Calculations on ZnIr2Te4 (zinc iridium telluride) (space group I4_1/amd) with r2SCAN meta-GGA yield a lattice constant a of 7.954 Å and a lattice constant c of 11.25 Å.
Calculations on Al on the B site (Al_B) in Sc2Rh5GaB2 (scandium rhodium gallium boride) (space group P4/mbm) (1 out of 8) with r2SCAN meta-GGA yield a lattice constant a of 9.294 Å, a lattice constant c of 3.099 Å, a mean distance from the doped site to its 6 nearest neighbours of 2.353 Å and a change in volume per atom of 2.121 %.
Calculations on WMo2Ru3 intermetallic (space group P-6m2) with r2SCAN meta-GGA yield a lattice constant a of 2.757 Å and a lattice constant c of 13.30 Å.
Calculations on Y2CuO4 (yttrium copper oxide) (space group I4/mmm) with DFT (PBEsol) yield a lattice constant a of 3.822 Å, a lattice constant c of 11.56 Å, a density of 6.003 g/cm³, a mean distance to the nearest neighbour of 2.091 Å and a mean distance from Y to its 4 nearest neighbours of 2.225 Å. In experiments on it, a = 3.86, c = 11.72 Å (powder, X-ray diffraction).
Calculations on Te on the vanadium site (Te_V) in 1T-vanadium disulfide (1 out of 9) with rVV10 yield a lattice constant a of 3.352 Å, a lattice constant c of 5.746 Å, a mean distance from the doped site to its 6 nearest neighbours of 2.547 Å and a change in volume per atom of 5.392 %.
Calculations on Cs2InBr5 (cesium indium bromide) (space group P4/mmm) with HSE06 hybrid DFT yield a lattice constant a of 7.871 Å, a lattice constant c of 5.528 Å, a density of 3.783 g/cm³, a mean distance to the nearest neighbour of 2.982 Å and a mean distance from Cs to its 10 nearest neighbours of 3.927 Å.
With r2SCAN meta-GGA, we obtain for ScBiTe (space group P4/nmm) a lattice constant a of 4.311 Å, a lattice constant c of 8.875 Å, a density of 7.683 g/cm³, a mean distance to the nearest neighbour of 3.012 Å and a mean distance from Te to its 5 nearest neighbours of 3.122 Å.
With r2SCAN meta-GGA, we obtain for Ga on the B site (Ga_B) (site 3 of 3) in Hf2B3 (hafnium boride) (space group Cmcm) (1 out of 30) a lattice constant a of 3.499 Å, a lattice constant b of 20.23 Å, a lattice constant c of 3.191 Å, a mean distance from the doped site to its 2 nearest neighbours of 2.086 Å and a change in volume per atom of 1.920 %.
With HSE06 hybrid DFT, we obtain for TlHfS2Cl (space group P2_1/m) a lattice constant a of 8.501 Å, a lattice constant b of 3.709 Å, a lattice constant c of 8.923 Å, a density of 5.889 g/cm³, a mean distance to the nearest neighbour of 2.628 Å and a β of the conventional cell of 104.7 °.
Calculations on Na on the Ca site (Na_Ca) (site 1 of 3) in SrCa5O6 (strontium calcium oxide) (space group C2/m) (1 out of 15) with r2SCAN meta-GGA yield a lattice constant a of 5.949 Å, a lattice constant b of 10.34 Å, a lattice constant c of 5.940 Å, a mean distance from the doped site to its 6 nearest neighbours of 2.502 Å and a change in volume per atom of 0.023 %.
Calculations on Rb3KZn2Pb2 intermetallic (space group Pm) with HSE06 hybrid DFT yield a lattice constant a of 7.011 Å, a lattice constant b of 6.728 Å, a lattice constant c of 7.226 Å, a density of 4.291 g/cm³, a mean distance to the nearest neighbour of 3.273 Å and a β of the conventional cell of 107.4 °.
With rev-vdW-DF2, we obtain for Sb on the W site (Sb_W) (site 2 of 2) in TaW3Se8 (tantalum tungsten selenide) (space group P-6m2) (1 out of 9) a lattice constant a of 3.396 Å, a lattice constant c of 25.89 Å, a mean distance from the doped site to its 6 nearest neighbours of 2.762 Å and a change in volume per atom of 2.773 %.
With r2SCAN meta-GGA, we obtain for ordered NbW0.5Mo1.5 (space group Cmmm) a lattice constant a of 4.525 Å, a lattice constant b of 13.57 Å, a lattice constant c of 6.396 Å, a density of 11.12 g/cm³, a mean distance to the nearest neighbour of 2.750 Å and a shortest distance between two atoms of 2.735 Å.
Calculations on a 2D slab of PtPdTe3Se with r2SCAN+rVV10 yield a lattice constant a of 3.948 Å and a height between the outermost atoms of 8.051 Å.
With r2SCAN meta-GGA, we obtain for Ge on the P site (Ge_P) in AgIn3P2Te2 (space group P-4m2) (12.5% Ge doping) a lattice constant a of 4.321 Å, a lattice constant c of 12.76 Å, a mean distance from the doped site to its 4 nearest neighbours of 2.596 Å and a change in volume per atom of 0.490 %.
Calculations on Sc on the Ca site (Sc_Ca) in CaYPd4In2 intermetallic (space group P-6m2) (1 out of 4) with r2SCAN meta-GGA yield a lattice constant a of 4.571 Å, a lattice constant c of 8.895 Å, a mean distance from the doped site to its 8 nearest neighbours of 2.960 Å and a change in volume per atom of -1.609 %.
Calculations on Zn substituting for Sn in 4H-SnS2 (space group P63mc) (1 in 8) with r2SCAN+rVV10 yield a lattice constant a of 3.657 Å, a lattice constant c of 11.58 Å, a mean distance from the doped site to its 6 nearest neighbours of 2.504 Å and a change in volume per atom of -3.285 %.
With r2SCAN meta-GGA, we obtain for La substituting for Sc (site 3 of 3) in B-type Sc2O3 (space group C2/m) (1 in 12) a lattice constant a of 13.32 Å, a lattice constant b of 3.249 Å, a lattice constant c of 8.123 Å, a mean distance from the doped site to its 6 nearest neighbours of 2.383 Å and a change in volume per atom of 4.415 %.
With r2SCAN meta-GGA, we obtain for NaFeGe2O6 (space group C2/c) (remark: not the ground state) a lattice constant a of 10.06 Å, a lattice constant b of 8.897 Å and a lattice constant c of 5.517 Å. Measurements on it find a = 10.008, b = 8.948, c = 5.523 Å (295 K, on the paper's own axes).
With r2SCAN meta-GGA, we obtain for Rb on the Ba site (Rb_Ba) in Ba2IrO4 (barium iridium oxide) (space group I4/mmm) (1 out of 10) a lattice constant a of 3.994 Å, a lattice constant c of 13.44 Å, a mean distance from the doped site to its 9 nearest neighbours of 2.893 Å and a change in volume per atom of -0.202 %.
With DFT (PBEsol), we obtain for Ru on the Ta site (Ru_Ta) in M-type gadolinium tantalate (space group C2/c) (1 out of 4) a lattice constant a of 6.909 Å, a lattice constant b of 10.97 Å, a lattice constant c of 5.045 Å, a mean distance from the doped site to its 4 nearest neighbours of 1.905 Å and a change in volume per atom of -0.522 %.
With DFT (PBEsol), we obtain for Pt on the Ni site (Pt_Ni) (next to 6 Cu and 6 Ni) in NiCu3Al2 intermetallic (space group P3m1) (25% Pt doping) a lattice constant a of 2.678 Å, a lattice constant c of 24.41 Å, a mean distance from the doped site to its 12 nearest neighbours of 2.668 Å and a change in volume per atom of 1.939 %.
Calculations on In on the Pd site (In_Pd) (site 2 of 3) in Zr3Pd4 intermetallic (space group R-3) (1 out of 16) with r2SCAN meta-GGA yield a lattice constant a of 12.63 Å, a lattice constant c of 5.584 Å, a mean distance from the doped site to its 8 nearest neighbours of 3.014 Å and a change in volume per atom of 1.680 %.
With r2SCAN meta-GGA, we obtain for Mg3Pt2Sn2 intermetallic (space group P6_3/mmc) a lattice constant a of 4.479 Å and a lattice constant c of 16.17 Å.
Calculations on Sn on the Se site (Sn_Se) in 1T-titanium diselenide (1 out of 18) with r2SCAN+rVV10 yield a lattice constant a of 3.537 Å, a lattice constant c of 6.062 Å, a mean distance from the doped site to its 3 nearest neighbours of 3.085 Å and a change in volume per atom of -1.075 %.
Calculations on Sr substituting for Ca in CaPtAl (space group P4/nmm) (1 in 8) with r2SCAN meta-GGA yield a lattice constant a of 4.253 Å, a lattice constant c of 7.070 Å, a mean distance from the doped site to its 9 nearest neighbours of 3.289 Å and a change in volume per atom of 1.368 %.
Calculations on Ca3Mg3In8 intermetallic (space group C2/m) with r2SCAN meta-GGA yield a lattice constant a of 14.84 Å, a lattice constant b of 10.85 Å and a lattice constant c of 4.747 Å.
With r2SCAN meta-GGA, we obtain for Tl on the In site (Tl_In) in La4AuAg2In intermetallic (space group R-3m) (1 out of 4) a lattice constant a of 5.432 Å, a lattice constant c of 26.55 Å, a mean distance from the doped site to its 14 nearest neighbours of 3.549 Å and a change in volume per atom of 0.073 %.
With DFT (PBEsol), we obtain for Pd on the Pt site (Pd_Pt) (10-fold site) in Fe2P-type Pt2Ge (5.56% Pd doping) a lattice constant a of 6.740 Å, a lattice constant c of 3.479 Å, a mean distance from the doped site to its 10 nearest neighbours of 2.727 Å and a change in volume per atom of -0.224 %.
With r2SCAN meta-GGA, we obtain for Ge on the Co site (Ge_Co) in B2 CoGa (space group Pm-3m) (1 out of 16) a lattice constant a of 2.884 Å and a mean distance from the doped site to its 8 nearest neighbours of 2.635 Å.
With r2SCAN meta-GGA, we obtain for Zn substituting for Al in HfRhAl (space group Pnma) (1 in 8) a lattice constant a of 6.293 Å, a lattice constant b of 4.279 Å, a lattice constant c of 7.483 Å, a mean distance from the doped site to its 4 nearest neighbours of 2.602 Å and a change in volume per atom of -0.276 %.
Calculations on CASN (space group P2_1) with HSE06 hybrid DFT yield a lattice constant a of 5.645 Å, a lattice constant b of 5.035 Å and a lattice constant c of 5.662 Å.